Simulation summary

Calculations on PdPt₂Ni₉ (P4/mmm) with PET-OMat-S (machine-learned potential) yield a Hill shear modulus of 86.05 GPa, a Young's modulus (Voigt–Reuss–Hill average) of 225.8 GPa, a second-order elastic constant C11 of 274.8 GPa, a second-order elastic constant C12 of 162.3 GPa, a second-order elastic constant C13 of 162.7 GPa and a second-order elastic constant C33 of 273.2 GPa.
With PBEsol, we obtain for Ta₅Ti₂Ru₇ (P4/mmm) (+1.5% biaxial strain in the (001) plane) a DOS near EF (about ±0.4 eV) of 0.906 states/eV per atom, a total energy per atom referenced to zero strain of 4.828 meV per atom and a mean in-plane stress σ∥ (positive = tensile) of 3.611 GPa.
With PET-OMat-S (machine-learned potential), we obtain for Pb₂ZrTiO₆ (I4/m) (-1.6% biaxial strain in the (001) plane) a total energy per atom referenced to zero strain of 5.725 meV per atom and a mean in-plane stress σ∥ (positive = tensile) of -4.326 GPa.
Calculations on Pb₅S₃Se₂ (R-3m) (+4.5% biaxial strain in the (0001) plane, other dimensions held) with PBEsol yield a nearest-neighbor distance averaged over all atoms of 3.070 Å, a shortest Se nearest-neighbour distance of 3.121 Å and a maximum distance from Se to its first-shell neighbors of 3.125 Å.
Calculations on cubic TiO₂ (Fm-3m) with LDA yield a volume of 9 A^3/atom. As measured, TiO2 (P42/mnm) has a volume of 10.39 Å³/atom (300 K, diffraction).
With LDA, we obtain for MoAg (Cmmm) (-1% uniaxial strain along [001]) a DOS near EF (about ±0.2 eV) of 0.728 states/eV per atom, a total energy per atom referenced to zero strain of 1.202 meV per atom and a σ_uniaxial (tensile > 0) of -1.012 GPa.
With LDA, we obtain for Mg₃CdO₄ (Pm-3m) a volume of 10 A^3/atom.
Calculations on CoNiSi₄ (R-3m) (-2.4% biaxial strain in the (11-20) plane, other dimensions held) with PBE yield a DOS near EF (about ±0.4 eV) of 0.195 states/eV per atom, a total energy per atom referenced to zero strain of 19.92 meV per atom and a mean in-plane stress σ∥ (positive = tensile) of -10.80 GPa.